DFT results

Formula  Space group  System  Method  Remark  Result  observed
In6AlP3Sb4  R3m  -  DFT-PBEsol  doubtful  Voigt–Reuss–Hill shear modulus 21.13 GPa; E_Hill 55.79 GPa; C11 80.56 GPa; C12 42.89 GPa; C13 30.04 GPa; C33 98.45 GPa  -
AuAgSn2  P3m1  -  SevenNet-l3i5 (machine-learned potential)  -  Voigt–Reuss–Hill shear modulus 12.35 GPa; E_Hill 34.76 GPa; C11 75.21 GPa; C12 60.13 GPa; C13 51.50 GPa; C33 86.98 GPa  -
Fe3Pd  P-3m1  -  PET-OMat-S (machine-learned potential)  -  Voigt–Reuss–Hill shear modulus 85.75 GPa; E_Hill 214.0 GPa; C11 302.9 GPa; C12 116.5 GPa; C13 50.61 GPa; C33 251.1 GPa  -
GaAl2Sb3  I-4m2  -  PET-MAD-S 1.6 (machine-learned potential)  -  Voigt–Reuss–Hill shear modulus 26.74 GPa; E_Hill 68.15 GPa; C11 91.59 GPa; C12 20.79 GPa; C13 38.54 GPa; C33 74.14 GPa  -
GaAs  -  -  DFT (r2SCAN)  -  Voigt–Reuss–Hill shear modulus 47.68 GPa; E_Hill 117.3 GPa; C11 117.0 GPa; C12 49.91 GPa; C44 60.33 GPa  shear modulus = 46.6 GPa, Young's modulus = 116 GPa, C11 = 118.8 GPa (single crystal, 300 K), C12 = 53.8 GPa (zincblende, 300 K, recommended value), C44 = 59.4 GPa (zincblende, single crystal, pure)
ZnSe  P63mc  keeping the MnSe lattice  PET-OMat-S (machine-learned potential)  -  Voigt–Reuss–Hill shear modulus 24.82 GPa; E_Hill 59.82 GPa; C11 68.17 GPa; C12 19.51 GPa; C13 12.78 GPa; C33 77.82 GPa  unstrained ZnSe (F-43m): shear modulus = 29 GPa (polycrystal, 298 K); unstrained ZnSe (zincblende, F-43m): Young's modulus = 67 GPa
ordered Mg0.25Cd0.5Zn0.25Te  Pm  -  PET-OMAD-S (machine-learned potential)  -  Voigt–Reuss–Hill shear modulus 14.83 GPa; E_Hill 39.68 GPa; Hill-averaged Poisson ratio 0.338; polycrystalline longitudinal sound velocity 3.384 km/s; polycrystalline transverse sound velocity 1.675 km/s; elastic Debye temperature θ_D 175.6 K  -
HS  P41212  -  r2SCAN+D3(BJ)  -  Voigt–Reuss–Hill shear modulus 5.15 GPa; E_Hill 13.41 GPa; C11 15.52 GPa; C12 10.54 GPa; C13 8.13 GPa  -
BaSrOSe  P4/mmm  -  MACE-MPA-0+D3(BJ) (machine-learned potential)  -  Voigt–Reuss–Hill shear modulus 29.80 GPa; E_Hill 74.14 GPa; C11 95.16 GPa; C12 42.14 GPa; C13 14.65 GPa; C33 102.3 GPa  -
WMoCSi  Pmm2  -  PET-OMAD-S (machine-learned potential)  -  Voigt–Reuss–Hill shear modulus 83.32 GPa; E_Hill 224.8 GPa; Hill-averaged Poisson ratio 0.349; polycrystalline longitudinal sound velocity 5.865 km/s; polycrystalline transverse sound velocity 2.823 km/s; elastic Debye temperature θ_D 404.9 K  -
Au2O in the cuprite structure  -  -  DFT-PBEsol  -  Voigt–Reuss–Hill shear modulus 2.42 GPa; E_Hill 7.20 GPa; C11 123.2 GPa; C12 116.9 GPa; C44 2.02 GPa; Hill-averaged Poisson ratio 0.490  -
Mg5S4Se  R3m  -  PET-MAD-S 1.6 (machine-learned potential)  -  Voigt–Reuss–Hill shear modulus 19.88 GPa; E_Hill 53.27 GPa; C11 84.78 GPa; C12 45.54 GPa; C13 36.32 GPa; C33 92.55 GPa  -
CdMnSSe  Cm  -  SevenNet-0 (machine-learned potential)  -  Voigt–Reuss–Hill shear modulus 11.75 GPa; E_Hill 32.59 GPa; Hill-averaged Poisson ratio 0.387; polycrystalline longitudinal sound velocity 3.791 km/s; polycrystalline transverse sound velocity 1.626 km/s; elastic Debye temperature θ_D 184.6 K  -
In3GaAlP5  Cm  -  SevenNet-l3i5 (machine-learned potential)  -  Voigt–Reuss–Hill shear modulus 37.31 GPa; E_Hill 92.95 GPa  -
ordered Ta0.5Nb0.5C  Pmm2  -  MACE-MPA-0 (machine-learned potential)  -  Voigt–Reuss–Hill shear modulus 87.64 GPa; E_Hill 240.7 GPa; Hill-averaged Poisson ratio 0.373; polycrystalline longitudinal sound velocity 6.409 km/s; polycrystalline transverse sound velocity 2.884 km/s; elastic Debye temperature θ_D 426.1 K  -
InGaSb2  P3m1  -  DFT-PBE  -  Voigt–Reuss–Hill shear modulus 22.40 GPa; E_Hill 56.41 GPa; C11 70.45 GPa; C12 26.15 GPa; C13 18.21 GPa; C33 85.95 GPa  -
Mn2CuNiIn8  P422  -  MACE-MPA-0 (machine-learned potential)  -  Voigt–Reuss–Hill shear modulus 24.99 GPa; E_Hill 65.35 GPa; C11 89.03 GPa; C12 46.73 GPa; C13 41.43 GPa; C33 75.18 GPa  -
wurtzite ZnTe  P63mc  -  DFT-PBE  -  Voigt–Reuss–Hill shear modulus 21.91 GPa; E_Hill 56.17 GPa; C11 74.36 GPa; C12 31.00 GPa; C13 22.06 GPa  ZnTe (F-43m): shear modulus = 23.5 GPa, Young's modulus = 61.1 GPa
ordered HgS0.6Se0.4  R3m  -  MACE-MPA-0 (machine-learned potential)  -  Voigt–Reuss–Hill shear modulus 13.49 GPa; E_Hill 36.70 GPa; C11 62.16 GPa; C12 37.57 GPa; C13 29.58 GPa; C33 76.48 GPa  -
Ca2AlSb  Amm2  -  PET-OMAD-S (machine-learned potential)  -  Voigt–Reuss–Hill shear modulus 23.12 GPa; E_Hill 58.05 GPa; Hill-averaged Poisson ratio 0.256; polycrystalline longitudinal sound velocity 4.528 km/s; polycrystalline transverse sound velocity 2.595 km/s; elastic Debye temperature θ_D 283.7 K  -
TaVMoC2  R3m  -  PET-OMat-S (machine-learned potential)  -  Voigt–Reuss–Hill shear modulus 127.5 GPa; E_Hill 328.1 GPa; C11 444.8 GPa; C12 133.9 GPa; C13 180.2 GPa; C33 424.8 GPa  -
AgInS2  I-42d  keeping the AgInSe2 lattice  DFT-PBE  -  Voigt–Reuss–Hill shear modulus 15.88 GPa; E_Hill 38.97 GPa; C11 37.94 GPa; C12 15.09 GPa; C13 16.87 GPa  -
ordered Ta0.5Nb0.5P  P-6  -  PET-OMat-S (machine-learned potential)  -  Voigt–Reuss–Hill shear modulus 27.71 GPa; E_Hill 78.09 GPa; C11 164.1 GPa; C12 148.3 GPa; C13 108.3 GPa; C33 228.5 GPa  -
ThIr  Cmcm  -  PET-OMat-S (machine-learned potential)  -  Voigt–Reuss–Hill shear modulus 31.04 GPa; E_Hill 86.21 GPa; Hill-averaged Poisson ratio 0.389; polycrystalline longitudinal sound velocity 3.390 km/s; polycrystalline transverse sound velocity 1.446 km/s; elastic Debye temperature θ_D 169.3 K  Debye temperature = 177 K (from the heat capacity)
GeWO5  Pmc21  -  PET-OMat-S (machine-learned potential)  -  Voigt–Reuss–Hill shear modulus 85.76 GPa; E_Hill 223.7 GPa; Hill-averaged Poisson ratio 0.304; polycrystalline longitudinal sound velocity 6.973 km/s; polycrystalline transverse sound velocity 3.699 km/s; elastic Debye temperature θ_D 527.0 K  -
La2YLuO6  P3m1  -  DFT-PBEsol  -  Voigt–Reuss–Hill shear modulus 35.21 GPa; E_Hill 97.21 GPa; C11 224.6 GPa; C12 151.5 GPa; C13 90.76 GPa  -
wurtzite CdO  -  -  DFT-PBEsol  doubtful  Voigt–Reuss–Hill shear modulus 16.05 GPa; E_Hill 45.77 GPa; C11 136.6 GPa; C12 105.6 GPa; C13 90.71 GPa; C33 103.7 GPa  -
Ag2In2TeSe3  Fmm2  -  DFT (r2SCAN)  -  Voigt–Reuss–Hill shear modulus 13.75 GPa; E_Hill 37.67 GPa; Hill-averaged Poisson ratio 0.370; polycrystalline longitudinal sound velocity 3.417 km/s; polycrystalline transverse sound velocity 1.551 km/s; elastic Debye temperature θ_D 168.6 K  -
TiMoCoAl5  P4/mmm  -  SevenNet-l3i5 (machine-learned potential)  -  Voigt–Reuss–Hill shear modulus 22.66 GPa; E_Hill 64.24 GPa; C11 161.0 GPa; C12 159.3 GPa; C13 91.08 GPa; C33 176.1 GPa  -
In3BAs4  Pm  -  PET-OMat-S (machine-learned potential)  -  Voigt–Reuss–Hill shear modulus 26.89 GPa; E_Hill 69.44 GPa  -
BaZrO3  Pm-3m  keeping the BaMoO3 lattice  CHGNet 0.3.0 (machine-learned potential)  -  Voigt–Reuss–Hill shear modulus 80.96 GPa; E_Hill 216.6 GPa; C11 386.1 GPa; C12 141.0 GPa; C44 61.00 GPa; Hill-averaged Poisson ratio 0.338  unstrained BaZrO3 (Pm-3m): shear modulus = 103 GPa, Young's modulus = 243 GPa, Poisson's ratio = 0.237 (polycrystal, 96% dense, 298 K)
ordered RbKSe1.5S1.5  Cm  -  PET-MAD-S 1.6 (machine-learned potential)  -  Voigt–Reuss–Hill shear modulus 8.67 GPa; E_Hill 22.08 GPa; Hill-averaged Poisson ratio 0.273; polycrystalline longitudinal sound velocity 2.991 km/s; polycrystalline transverse sound velocity 1.671 km/s; elastic Debye temperature θ_D 176.1 K  -